{"formula": "Hg4CdSe2Te3", "sg": "Imm2, #44", "xc": "DFT (r2SCAN)", "minimum optical phonon frequency ω_min at the Γ point (imaginary modes negative) [cm^-1]": 11.46}
{"formula": "In3BSbPAs2", "sg": "Cm, #8", "xc": "DFT (r2SCAN)", "minimum optical phonon frequency ω_min at the Γ point (imaginary modes negative) [cm^-1]": 30.94}
{"formula": "BaPdInSn2", "sg": "I4mm, #107", "xc": "DFT-PBEsol", "minimum optical phonon frequency ω_min at the Γ point (imaginary modes negative) [cm^-1]": 52.37, "phonon-limited in-plane resistivity ρab at 300 K [μΩ cm]": 23.34, "phonon contribution to the c-axis resistivity at 300 K [μΩ cm]": 20.33, "electron-phonon mass enhancement parameter λ": 0.304, "electronic mean free path at T = 300 K [nm]": 11.75}
{"formula": "Y2ZrP3", "sg": "I4/mmm, #139", "case": "biaxial ε∥ = -0.5%, (001) plane", "xc": "DFT-PBEsol", "minimum optical phonon frequency ω_min at the Γ point (imaginary modes negative) [cm^-1]": 103.8}
{"formula": "ScAg2In4", "sg": "P4/mmm, #123", "xc": "PET-MAD-S 1.6 (machine-learned potential)", "minimum optical phonon frequency ω_min at the Γ point (imaginary modes negative) [cm^-1]": 51.24}
{"formula": "NaSbSSe", "sg": "R3m, #160", "xc": "PET-OMAD-S (machine-learned potential)", "minimum optical phonon frequency ω_min at the Γ point (imaginary modes negative) [cm^-1]": 69.60}
{"formula": "Pd3TeSe5", "sg": "P3m1, #156", "case": "same cell size and shape as Pt3TeSe5", "xc": "rVV10", "minimum optical phonon frequency ω_min at the Γ point (imaginary modes negative) [cm^-1]": 25.36}
{"formula": "In2MnZnF6", "sg": "Fm-3m", "case": "+2% biaxial strain in the (110) plane, other dimensions held", "xc": "DFT-PBEsol", "minimum optical phonon frequency ω_min at the Γ point (imaginary modes negative) [cm^-1]": -36.87}
{"formula": "NbIrCo", "sg": "P6_3/mmc, #194", "case": "under 8 GPa pressure", "xc": "DFT (r2SCAN)", "minimum optical phonon frequency ω_min at the Γ point (imaginary modes negative) [cm^-1]": 118.8}
{"formula": "CsHSe", "sg": "P21/m", "xc": "PET-OMAD-S (machine-learned potential)", "minimum optical phonon frequency ω_min at the Γ point (imaginary modes negative) [cm^-1]": 19.35}
{"formula": "Pd2RhAl", "sg": "P4/mmm, #123", "xc": "DFT (r2SCAN)", "minimum optical phonon frequency ω_min at the Γ point (imaginary modes negative) [cm^-1]": 124.3}
{"formula": "In4AlN5", "sg": "R3m, #160", "xc": "DFT (r2SCAN)", "minimum optical phonon frequency ω_min at the Γ point (imaginary modes negative) [cm^-1]": 55.42, "lattice thermal conductivity at 300 K, averaged over x, y and z [W m⁻¹ K⁻¹]": 47.28, "lattice thermal conductivity perpendicular to the c axis at 300 K [W m⁻¹ K⁻¹]": 54.45, "average lattice thermal conductivity of the isotopically pure crystal at 300 K [W m⁻¹ K⁻¹]": 47.62}
{"formula": "Ca2IrRhN2", "sg": "Pmmm", "case": "on the lattice of Sr2IrRhN2", "xc": "DFT-PBEsol", "minimum optical phonon frequency ω_min at the Γ point (imaginary modes negative) [cm^-1]": 58.06}
{"formula": "RbTlSe", "sg": "R3m, #160", "case": "same cell size and shape as RbTlS", "xc": "DFT-PBEsol", "minimum optical phonon frequency ω_min at the Γ point (imaginary modes negative) [cm^-1]": 71.87, "average high-frequency dielectric constant": 6.470, "zero-frequency electronic refractive index (directional average)": 2.544}
{"formula": "CuAu2Zn", "sg": "P4/mmm, #123", "xc": "hybrid DFT (HSE06)", "minimum optical phonon frequency ω_min at the Γ point (imaginary modes negative) [cm^-1]": 61.90}
{"formula": "anticotunnite lithium oxide", "case": "biaxial ε∥ = +2.4%, (001) plane", "experimental value": "unstrained Li2O (Fm-3m): electronic permittivity 2.68 (infrared reflectivity), refractive index 1.644 (at 589.3 nm, 293 K)", "xc": "DFT-PBEsol", "minimum optical phonon frequency ω_min at the Γ point (imaginary modes negative) [cm^-1]": 149.0, "average high-frequency dielectric constant": 3.107, "zero-frequency electronic refractive index (directional average)": 1.763}
{"formula": "ScTiAuGa", "sg": "P4mm", "xc": "HSE12", "minimum optical phonon frequency ω_min at the Γ point (imaginary modes negative) [cm^-1]": 91.77}
{"formula": "Rb2PdO2", "sg": "Cmc21", "xc": "DFT (r2SCAN)", "minimum optical phonon frequency ω_min at the Γ point (imaginary modes negative) [cm^-1]": 18.37}
{"formula": "BeZnS2", "sg": "P-4m2, #115", "xc": "PET-MAD-S 1.6 (machine-learned potential)", "minimum optical phonon frequency ω_min at the Γ point (imaginary modes negative) [cm^-1]": 151.1, "lattice thermal conductivity at 300 K, averaged over x, y and z [W m⁻¹ K⁻¹]": 30.62, "lattice thermal conductivity perpendicular to the c axis at 300 K [W m⁻¹ K⁻¹]": 35.34, "lattice thermal conductivity κL along c at 300 K [W m⁻¹ K⁻¹]": 21.18, "average lattice thermal conductivity of the isotopically pure crystal at 300 K [W m⁻¹ K⁻¹]": 33.85}
{"formula": "Mg2LiInSe4", "sg": "Cm, #8", "xc": "PET-MAD-S 1.6 (machine-learned potential)", "minimum optical phonon frequency ω_min at the Γ point (imaginary modes negative) [cm^-1]": 51.59}
{"formula": "Ca2CdIBr5", "sg": "Cm, #8", "xc": "PET-OMAD-S+D3(BJ) (machine-learned potential)", "minimum optical phonon frequency ω_min at the Γ point (imaginary modes negative) [cm^-1]": 30.36}
{"formula": "CuNiP", "sg": "F-43m, #216", "xc": "DFT-PBEsol", "minimum optical phonon frequency ω_min at the Γ point (imaginary modes negative) [cm^-1]": 197.2, "electron-phonon mass enhancement parameter λ": 0.313, "electronic mean free path at T = 300 K [nm]": 8.991}
{"formula": "SrTa2O6 (strontium metatantalate)", "sg": "P4/mmm, #123", "xc": "DFT-PBEsol", "minimum optical phonon frequency ω_min at the Γ point (imaginary modes negative) [cm^-1]": 67.87, "lattice thermal conductivity at 300 K, averaged over x, y and z [W m⁻¹ K⁻¹]": 7.597, "lattice thermal conductivity perpendicular to the c axis at 300 K [W m⁻¹ K⁻¹]": 8.770, "lattice thermal conductivity κL along c at 300 K [W m⁻¹ K⁻¹]": 5.250, "average lattice thermal conductivity of the isotopically pure crystal at 300 K [W m⁻¹ K⁻¹]": 7.603}
{"formula": "Cu3Sn", "sg": "P6_3/mmc, #194", "case": "biaxially strained by +2% in the (0001) plane, cell otherwise fixed", "xc": "PET-OMAD-S (machine-learned potential)", "minimum optical phonon frequency ω_min at the Γ point (imaginary modes negative) [cm^-1]": 44.03}